Q: What does PET-OMAD-S (machine-learned potential) give for the (11$\bar{2}$0) face of hexagonal TiNb$_{4}$AlC$_{2}$ (space group P$\bar{6}$m2) (7.7 Å film)?
A: The specific surface energy is 2.65 J/m².

Task: estimate the DFT-LDA result for a neutral V$_{\mathrm{Co}}$ center in fluorite-type CoSi$_{2}$ (space group Fm$\bar{3}$m) (24-atom cell, Co-rich).
Answer: formation enthalpy 2.55 eV

Task: estimate the GGA-PBEsol result for TiPdSi2 (space group P21/m).
Answer: mean atomic volume 14.7 Å³ per atom

Q: What does GGA-PBE give for the (0 1 0) face of orthorhombic Ga$_{3}$Al$_{2}$As$_{4}$Sb (space group Imm2) (8.3 Å film)?
A: The ionization potential is 4.81 eV.

Q: What does GGA-PBE give for ZrSnSiGeO8 (space group Pmmm)?
A: The m$_{h}$* (harmonic average over directions) is 2.194 m_e.

Q: What does MACE-MPA-0 (machine-learned potential) give for the (11-20) surface of Pb2CGe (space group R3m) (4.1 Å film)?
A: The specific surface energy is 0.47 J/m².

Q: What does GGA-PBE give for the (0001) face of hexagonal Pt$_{3}$In$_{2}$ (space group P6$_{3}$/mmc) (20.6 Å film)?
A: The work function φ is 4.83 eV.

Q: What does PBE+D3(BJ) give for monoclinic PdNb$_{2}$S$_{6}$ (space group C2/m)?
A: The mean atomic volume is 18.4 Å³ per atom.

Q: What does GGA-PBE give for a (110)-cut slab of WGeSi (about 9 Å thick)?
A: The cell parameter a is 4.647 Å, the b is 8.086 Å, the nearest-neighbor distance averaged over all atoms is 2.561 Å and the thickness between the outermost atoms is 7.385 Å.

Q: What does PBE+D3(BJ) give for the (11$\bar{2}$0) face of hexagonal Na$_{3}$LiS$_{4}$ (space group P$\bar{6}$m2) (4.3 Å film)?
A: The computed minimum direct band gap is 1.709 eV.

Q: What does GGA-PBE give for antiperovskite Ca$_{3}$SnO (space group Pm$\bar{3}$m)?
A: The mean atomic volume is 22.7 Å³ per atom.
Experiment gives Ca3SnO (Pm-3m) a volume of 22.59 Å³/atom (diffraction).

Q: What does DFT-LDA give for L12 Ni3Pd (space group Pm-3m) (remark: doubtful: it includes the strain energy of another functional's geometry)?
A: The alloy formation energy referenced to the Fm$\bar{3}$m phases of nickel and palladium is 40.12 meV atom⁻¹.

Task: estimate the vdW-DF-cx result for the (100) surface of LuNaSSe (space group I41md) (11.2 Å film) (remark: doubtful: it includes the strain energy of another functional's geometry).
Answer: specific surface energy 0.51 J/m²

Task: estimate the vdW-DF-cx result for GeSi4 (space group Cm).
Answer: computed maximum gap around the Fermi energy 0.616 eV and computed electronic gap between occupied and empty levels 0.616 eV
Measurements on Si0.8Ge0.2 (alloy, amorphous) find an optical gap of 1.62 eV (film, hydrogenated (a-Si1-xGex:H), glow discharge).

Q: What does rigid-ion Morse (force field) give for the (0 1 0) face of orthorhombic ZnTiO$_{3}$ (space group Pna2$_{1}$) (5.1 Å film) (remark: doubtful)?
A: The specific surface energy is 1.66 J/m².

Q: What does GGA-PBEsol give for the (10$\bar{1}$0) face of trigonal Fe$_{3}$Co$_{3}$NiPd$_{2}$ (space group P31m) (3.8 Å film) (remark: doubtful)?
A: The specific surface energy is 2.29 J/m².

Task: estimate the PBE0 result for triclinic Y$_{2}$TaNbO$_{7}$N (space group P1) (far pair).
Answer: computed electronic gap between occupied and empty levels 2.602 eV, M$_{tot}$ per cell 2 μB and highest spin moment of any atom 0.588 μB

Q: What does DFT-LDA give for a neutral V$_{\mathrm{Mo}}$ center (next to 6 S) in trigonal Mo$_{2}$S$_{2}$SeTe (space group P3m1) (24-atom cell)?
A: The computed electronic gap between occupied and empty levels is 0.000 eV.

Task: estimate the PET-MAD-S 1.6 (machine-learned potential) result for the (1 1 0) face of orthorhombic HfTiSi$_{4}$ (space group F222) (6.4 Å film).
Answer: specific surface energy 2.29 J/m²

Q: What does rev-vdW-DF2 give for a sheet of GaAlO3 (space group R3m) (1 layer) (remark: doubtful)?
A: The ionization potential is 8.59 eV.

Q: What does SevenNet-0 (machine-learned potential) give for monoclinic NiPt$_{3}$GeSi$_{3}$ (space group Pm)?
A: The ΔH$_{f}$ is -0.60 eV atom⁻¹.

Task: estimate the PW91 result for the (1 0 0) face of orthorhombic BiSbSe$_{3}$ (space group Pnma) (17.4 Å film).
Answer: computed electronic band gap 0.94 eV

Q: What does HSE give for the (1 1 0) face of cubic Na$_{3}$Bi (16.1 Å film)?
A: The ionization potential is 3.39 eV.

Task: estimate the r²SCAN result for Pb substituting for Hf (site 1 of 4) in Hf4ZrNbN6 (space group P3m1) (8.33% Pb).
Answer: N(E) within ~0.4 eV of E$_{F}$ 0.302 states/eV per atom

Task: estimate the PBE+SOC result for Zn3SeTe2 (space group P3m1).
Answer: computed electronic band gap 0.37 eV

Task: estimate the GGA-PBEsol result for a neutral V$_{\mathrm{Co}}$ center in cubic HfCo$_{2}$ (space group Fd$\bar{3}$m) (24-atom cell).
Answer: N(E) within ~0.4 eV of E$_{F}$ 1.295 states/eV per atom, spin polarisation in the vicinity of the Fermi level -15.71 %, M$_{tot}$ per cell 4.933 μB and highest spin moment of any atom 0.419 μB

Q: What does r²SCAN give for a sheet of 6R-TaSe2 (space group R3m) (1 layer)?
A: The work function φ is 4.72 eV.
Experimentally, TaSe2 (P63/mmc) has a work function of 5.5 eV (film, 4 layers, in-situ ultraviolet photoemission).

Q: What does GGA-PBE give for SiGeO4 (space group P63) (remark: doubtful: the cell and its end members may not have kept one structure)?
A: The energy of mixing ΔE$_{mix}$ (reference states: SiO$_{2}$ and GeO$_{2}$, both in space group P6322) is 12.78 meV atom⁻¹.

Task: estimate the GGA-PBE result for the (1 0 0) face of tetragonal LaCu$_{2}$Ge$_{2}$ (space group I4/mmm) (6.3 Å film) (remark: doubtful: it includes the strain energy of another functional's geometry).
Answer: specific surface energy 1.24 J/m²

Task: estimate the PBE+D3(BJ) result for a neutral Mo vacancy in MoTaS2Se2 (space group P3m1) (24-atom cell, from the pure elements).
Answer: formation enthalpy 5.50 eV

Task: estimate the GGA-PBE result for a neutral V$_{\mathrm{Cd}}$ center (next to 3 S and 1 Se) in trigonal Cd$_{3}$S$_{2}$Se (space group P3m1) (24-atom cell, from the pure elements) (remark: doubtful: it includes the strain energy of another functional's geometry).
Answer: formation enthalpy 3.43 eV

Task: estimate the r²SCAN+D3(BJ) result for a nanosheet of hexagonal Ga$_{2}$TeSe (space group P6$_{3}$mc) (1 layer).
Answer: computed electronic band gap 1.73 eV
Experimentally, GaTe0.5Se0.5 (alloy, monoclinic, C2/m) has a band gap of 1.8 eV (nanostructure, photoluminescence).